Calculated properties

crystal & symmetry & system & method & result & measured \\
\hline
CoGa2Ru & Fm-3m & - & PET-OMAD-S (machine-learned potential) & average volume per atom 12.4 A^3/atom & - \\
BP & - & ultrathin sheet & PBEsol & EA 4.30 eV & - \\
Cs2AgTaS4 & Fddd & +3% uniaxial strain along [100] & PET-OMAD-S (machine-learned potential) & average volume per atom 32.0 A^3/atom & unstrained Cs2AgTaS4 (Fddd): volume = 32.40 Å³/atom (diffraction) \\
NiRu3 & P-6m2 & - & PBE & density of electronic states g(E) within roughly 0.2 eV on either side of the Fermi level 1.016 states/eV per atom; Fermi velocity averaged over the Fermi surface 4.039 10⁵ m/s; Hill-averaged shear modulus GH 142.8 GPa; E_VRH 365.0 GPa; second-order elastic constant C11 495.3 GPa; second-order elastic constant C12 174.9 GPa & - \\
fcc Ti & - & - & LDA & average volume per atom 16.1 A^3/atom & Ti (P63/mmc): volume = 17.66 Å³/atom (diffraction) \\
O2Sn & P3221 & - & MACE-MPA-0 (machine-learned potential) & average volume per atom 19.4 A^3/atom & O2Sn (P42/mnm): volume = 11.92 Å³/atom (diffraction) \\
HfSnS4 & Cmmm & at 1.5 GPa & PBE & largest Sn–ligand distance in the first coordination shell 2.656 Å; change in cell volume -1.986 % & - \\
polar orthorhombic HfO2 & Pca21 & (010) biaxial strain, ε∥ = +2.4%, ε⊥ = 0 & WC & directionally averaged hole effective mass (harmonic mean) 2.027 m_0; elastic strain energy 18.43 meV per atom; average in-plane stress (tensile positive) 10.18 GPa & - \\
Cs4PCl & P-6m2 & - & PET-MAD-S 1.6 (machine-learned potential) & average volume per atom 40.3 A^3/atom & - \\
VSnSe4 & P-3m1 & - & rev-vdW-DF2 & total magnetic moment per atom 0.18 Bohr magnetons per atom & - \\
Bi2O6SrTi & P4/mmm & - & r2SCAN & total magnetic moment per atom 0.20 Bohr magnetons per atom & - \\
I6Li2Pd & I4/mmm & at a pressure of 1.5 GPa & MACE-MPA-0 (machine-learned potential) & average volume per atom 33.6 A^3/atom & - \\
CoFe2Ni & P4/mmm & - & PBEsol & average volume per atom 11.0 A^3/atom & - \\
WMoSi4 & P2 & -1.6% biaxial strain in the (010) plane & PBEsol & a-axis lattice constant 6.482 Å; lattice constant b 4.616 Å; c lattice constant 7.800 Å; density 8.370 g cm⁻³; mean NN distance 2.520 Å; minimum first-shell distance around Si 2.511 Å & - \\
Cu2InO4Sc & P2/m & - & SevenNet-0 (machine-learned potential) & bulk modulus K 130 GPa & - \\
La2Cr2Fe15 & R-3m & - & PBE & total magnetic moment per atom 1.44 Bohr magnetons per atom & - \\
NbO8V3 & Pmmm & - & PBEsol & a-axis lattice constant 2.883 Å; lattice constant b 6.506 Å; c lattice constant 6.545 Å; density 5.055 g cm⁻³; mean NN distance 1.934 Å; minimum first-shell distance around O 1.917 Å & - \\
TiBiAl2O6 & R32 & - & HSE06 & calculated band-gap energy 0.00 eV & - \\
Sb3ScSe2Te4 & - & ultrathin sheet, in-plane uniaxial ε = +4.8%, ⊥ shortest lattice translation, other dimensions kept constant & PBE & calculated band-gap energy 0.73 eV & - \\
Br6GdNa3 & R3 & ε = +1.5% along [0001], all other strain components zero & HSEsol & calculated band-gap energy 5.44 eV & - \\
MnSe4SrTi & Imma & - & PBEsol & a-axis lattice constant 7.697 Å; lattice constant b 7.909 Å; c lattice constant 11.51 Å; density 4.801 g cm⁻³; mean NN distance 2.556 Å; minimum first-shell distance around Ti 2.528 Å & - \\
PdPt3Ni4Si8 & Pm & at 20 GPa & PBEsol & a-axis lattice constant 7.639 Å; lattice constant b 3.370 Å; c lattice constant 7.640 Å; density 9.746 g cm⁻³; mean NN distance 2.277 Å; minimum first-shell distance around Si 2.205 Å & - \\
4H-CSi & - & initially P63mc & PBEsol & average volume per atom 10.4 A^3/atom & CSi (R3m): volume = 10.34 Å³/atom (diffraction) \\
Fe3Si & Fm-3m & at 10 GPa & PBEsol & density of electronic states g(E) within roughly 0.2 eV on either side of the Fermi level 0.919 states/eV per atom; Fermi velocity averaged over the Fermi surface 1.775 10⁵ m/s; spin polarization around the Fermi energy 30.18 %; largest on-site spin moment 2.386 μB & Fe3Si (Fm-3m) at ambient pressure: ordered moment = 2.4 μB (for Fe) \\